First-principles data

Formula  Symmetry  Case  Functional  Minimum direct G0W0 band gap (r2SCAN starting point) [eV]  Energy of the minimum direct gap above Eg in r²SCAN-based G₀W₀ [eV]  observed
RhPS  P213  -  G0W0 from r2SCAN  2.37  0.25  -
SrBON  P21/c  -  G0W0 from r2SCAN  5.61  0.00  -
CsGaO2  I-42d  -  G0W0 from r2SCAN  5.82  0.00  -
RbTaO2(OH)2  Ama2  -  G0W0 from r2SCAN  5.61  0.27  -
LuBi2O4Cl  P4/mmm  start: r²SCAN  G0W0 from r2SCAN  3.12  0.12  -
KNaH2  R-3m  start: r²SCAN  G0W0 from r2SCAN  6.49  0.28  -
RbHClF  Pmn21  -  G0W0 from r2SCAN  8.99  0.00  -
Sr2GeO4  P21/c  start: r²SCAN  G0W0 from r2SCAN  6.49  0.00  -
Mg3As2  Pbcn  start: r²SCAN  G0W0 from r2SCAN  1.96  0.00  Mg3As2 (cubic, Ia-3): band gap = 2.6 eV
CaSnN2  R-3m  start: r²SCAN  G0W0 from r2SCAN  2.87  0.04  band gap = 2.3 eV (UV-vis diffuse reflectance)
Ca3Bi2  P-3m1  start: r²SCAN  G0W0 from r2SCAN  1.38  0.00  -
Cs2AgSbBr6  P-3m1  start: r²SCAN  G0W0 from r2SCAN  4.18  0.24  -